Simulation summary

In4S5Se [C2] by PET-OMAD-S (machine-learned potential) => VRH shear modulus G 23.32 GPa, Young's modulus (Voigt–Reuss–Hill average) 63.35 GPa, polycrystalline Poisson's ratio ν (Hill average) 0.358, isotropic aggregate V_P 4.528 km/s, polycrystalline transverse sound velocity 2.129 km/s, θ_D^el 252.6 K
4H-C by MACE-MPA-0 (machine-learned potential) => VRH shear modulus G 417.6 GPa, Young's modulus (Voigt–Reuss–Hill average) 924.6 GPa, elastic stiffness constant C11 993.8 GPa, elastic stiffness constant C12 152.2 GPa, elastic stiffness constant C13 20.82 GPa, elastic stiffness constant C33 1154 GPa [observed: C (diamond, Fd-3m): shear modulus 535.7 GPa, Young's modulus 1000 GPa]
ordered InTe₀.₅Se₀.₅ [R3m] by PBE+D3(BJ) => VRH shear modulus G 14.46 GPa, Young's modulus (Voigt–Reuss–Hill average) 36.43 GPa, elastic stiffness constant C11 56.96 GPa, elastic stiffness constant C12 17.70 GPa, elastic stiffness constant C13 12.94 GPa, elastic stiffness constant C33 34.27 GPa
rhombohedral GeTe by DFT-PBE => VRH shear modulus G 23.62 GPa, Young's modulus (Voigt–Reuss–Hill average) 56.90 GPa, elastic stiffness constant C11 86.65 GPa, elastic stiffness constant C12 17.48 GPa, elastic stiffness constant C13 17.53 GPa [observed: shear modulus 23.4 GPa (ultrasonic pulse-echo time of flight), Young's modulus 50.9 GPa (resonant ultrasound spectroscopy at room temperature)]
Sr2OsGeO6 [Fm-3m] by MACE-MPA-0 (machine-learned potential) => VRH shear modulus G 77.84 GPa, Young's modulus (Voigt–Reuss–Hill average) 200.5 GPa, elastic stiffness constant C11 256.9 GPa, elastic stiffness constant C12 108.2 GPa, elastic stiffness constant C44 80.24 GPa, polycrystalline Poisson's ratio ν (Hill average) 0.288
MgY₄ScIr₂ [R3̄m] by PET-OMat-S (machine-learned potential) => VRH shear modulus G 23.05 GPa, Young's modulus (Voigt–Reuss–Hill average) 62.84 GPa, elastic stiffness constant C11 109.8 GPa, elastic stiffness constant C12 64.23 GPa, elastic stiffness constant C13 59.21 GPa, elastic stiffness constant C33 103.8 GPa
SrInGe [Pnma] by MACE-MPA-0 (machine-learned potential) => VRH shear modulus G 11.45 GPa, Young's modulus (Voigt–Reuss–Hill average) 31.06 GPa
ordered Ir₂Ge₀.₅Si₀.₅ [R3̄m] by MACE-MPA-0 (machine-learned potential) => VRH shear modulus G 79.10 GPa, Young's modulus (Voigt–Reuss–Hill average) 213.3 GPa, polycrystalline Poisson's ratio ν (Hill average) 0.348, isotropic aggregate V_P 4.694 km/s, polycrystalline transverse sound velocity 2.264 km/s, θ_D^el 303.2 K